Calculated properties

When SrMgS2 in R-3m (+2% uniaxial strain along [11-20]) is calculated with PBEsol, the calculated minimum direct band gap is 2.991 eV. When ZrS2 in Pca2_1 is calculated with rev-vdW-DF2, the calculated minimum direct band gap is 1.118 eV. We ran revTPSS on LaAlO3 in I4/mcm and found that its calculated minimum direct band gap is 3.609 eV. Measurements on LaAlO3 (perovskite, R-3c) find a band gap of 5.6 eV. When ScInSe3 in I-4m2 (+3% biaxial strain in the (001) plane) is calculated with LDA (remark: doubtful: the gap is so narrow that the bands may be crossed or inverted), the calculated minimum direct band gap is 0.204 eV. When In3GaSe2S2 in R3m (+3% biaxial strain in the (0001) plane) is calculated with BLYP+D3, the calculated minimum direct band gap is 0.487 eV. We ran HSE06@PBE on h-BN in P6_3/mmc (uniaxially strained by -0.8% along [11-20]) and found that its calculated minimum direct band gap is 4.858 eV. As measured, BN (hexagonal (layered), P63/mmc) has a smallest direct gap of 6.42 eV (film, 300 K, photocurrent excitation spectroscopy). We ran r2SCAN on SnTi3O8 in P3m1 and found that its calculated minimum direct band gap is 3.988 eV. When zinc-blende GaN in F-43m is calculated with GW (G₀W₀@PBE), the calculated minimum direct band gap is 2.925 eV. In the lab, it shows a band gap of 3.23 eV (zincblende, 298 K).